- VW₅N₆ (space group P3m1): r2SCAN meta-GGA energy of formation -0.28 eV per atom
- TaLi₂O₃ (space group C2/m), C2/m order: r2SCAN meta-GGA hole mass (harmonic mean over directions) 1.659 m_e
- Al3Te2 (space group R-3m): MACE-MPA-0 (machine-learned potential) energy of formation -0.09 eV per atom
- SrCaZnS3 (space group Cmcm): r2SCAN meta-GGA volume 23.4 Å³ per atom
- ZrIn₂Cl₆ (space group P-31m), at 6 GPa: DFT-LDA volume 23.1 Å³ per atom
- beta-O (space group R-3m), +2% biaxial strain in the (0001) plane, other dimensions held: rVV10 (remark: doubtful: two programs disagree under rVV10) hole mass (harmonic mean over directions) 4.311 m_e
- C₆H₁₈Cr₂N₁₂ (space group R-3), at 1 GPa: r2SCAN+rVV10 (remark: without LO-TO splitting) top optical phonon 3510 cm⁻¹
- HfMg₂GeO₆ (space group R3), R3 order with 54% unlike pairs: HSE06 hybrid DFT energy of formation -2.74 eV per atom
- Co₂Mg₂Ge (space group P4/mbm): r2SCAN meta-GGA (remark: doubtful) lowest optical phonon at the zone centre (negative if imaginary) 94.22 cm⁻¹
- MgAg2HfSe4 (space group I-4): PET-OMat-S (machine-learned potential) lowest optical phonon at the zone centre (negative if imaginary) 26.96 cm⁻¹
- AgCd2AlS4 (space group Aem2): DFT (PBEsol) energy relative to the I-42m order 33.94 meV/atom
- ordered Hg₀.₅Zn₀.₅O (space group R-3m), -1.6% biaxial strain in the (10-10) plane: optB88-vdW (remark: doubtful: a label or description may not fit the structure that was computed) hole mass (harmonic mean over directions) 1.156 m_e
- TlBiF₆ (space group R-3): r2SCAN meta-GGA lattice constant a 5.412 Å, lattice constant c 16.11 Å, density 6.427 g/cm³, mean distance to the nearest neighbour 2.187 Å
- CoFe2Se4 (space group C2/m): vdW-DF2 calculated band gap 0.00 eV
- LiAs₃O₈ (space group C2/m), +1.5% biaxial strain in the (001) plane: r2SCAN meta-GGA volume 11.8 Å³ per atom
- tetragonal diplatinum silicide, +3.6% biaxial strain in the (100) plane: HSE06 hybrid DFT volume 15.7 Å³ per atom [experiment: unstrained Pt2Si (I4/mmm): volume = 15.49 Å³/atom (diffraction)]
- Bi₂SrBaO₆ (space group Cm): r2SCAN meta-GGA energy of formation -2.02 eV per atom
- Al₆P₃AsSb₂ (space group P3m1), on the lattice of Ga6P3AsSb2: HSE06 hybrid DFT calculated band gap 0.88 eV
- CsScSe₂ (space group R-3m): r2SCAN meta-GGA calculated band gap 1.68 eV
- MnTaSc₂ (space group Imm2): r2SCAN meta-GGA density of states within about 0.2 eV of the Fermi level 0.780 states/eV per atom, mean Fermi velocity 2.969 10⁵ m/s, shear modulus (Hill average) 59.66 GPa, Young's modulus (Hill average) 150.8 GPa, Poisson's ratio (Hill average) 0.264, longitudinal speed of sound in a polycrystal 5.042 km/s
- Ga₂CuPd (space group P4/mmm): HSE03 volume 14.2 Å³ per atom
- Cu₃KS₂ (space group R-3m): r2SCAN meta-GGA energy of formation -0.41 eV per atom
- Al₃Ni₂ (space group P-3m1), on the lattice of Rh2Al3: DFT (PBEsol) density of states within about 0.2 eV of the Fermi level 0.284 states/eV per atom, shear modulus (Hill average) 68.21 GPa, Young's modulus (Hill average) 160.0 GPa, elastic constant C11 169.0 GPa, elastic constant C12 41.90 GPa, elastic constant C13 32.40 GPa [experiment: unstrained Al3Ni2 (P-3m1): Young's modulus = 229 GPa (nanoindentation)]
- Li₅HCl₄ (space group I4/mmm): HSE06 hybrid DFT calculated smallest direct gap 5.894 eV
- Cu₃Ti₂ (space group P4/nmm), +2.25% shear strain between [100] and [001]: DFT (PBEsol) density of states within about 0.2 eV of the Fermi level 0.485 states/eV per atom, spin polarisation near the Fermi level -4.47 %, largest spin moment on one atom 0.237 μB, energy relative to the unstrained cell 1.882 meV/atom, shear stress 2.006 GPa
- ordered Hf₀.₅Zr₀.₅Ga (space group C2), -3% biaxial strain in the (100) plane: r2SCAN meta-GGA volume 18.0 Å³ per atom
- In₄GaAsSb₄ (space group R3m), +0.5% uniaxial strain along [0001]: r2SCAN meta-GGA volume 32.9 Å³ per atom
- NiCo₅Ru₄ (space group P-6m2): MACE-MPA-0 (machine-learned potential) volume 12.3 Å³ per atom
- Mo₂CaBaO₈ (space group I-4): HSE06 hybrid DFT mean electron mass 2.31 electron masses
- HfMn2Cu (space group P4/mmm): PET-OMat-S (machine-learned potential) elastic constant C44 64.44 GPa, Poisson's ratio (Hill average) 0.321
- Pt₂Cr₂TiTa₃ (space group I4mm), on the lattice of Ta3TiMo2Pt2: DFT-LDA density of states within about 0.2 eV of the Fermi level 0.898 states/eV per atom
- Ir₂VTa₃ (space group Fmm2), on the lattice of Ta3VCo2: r2SCAN meta-GGA mean distance to the nearest neighbour 2.529 Å, mean distance from the Ir site to its 10 nearest neighbours 2.555 Å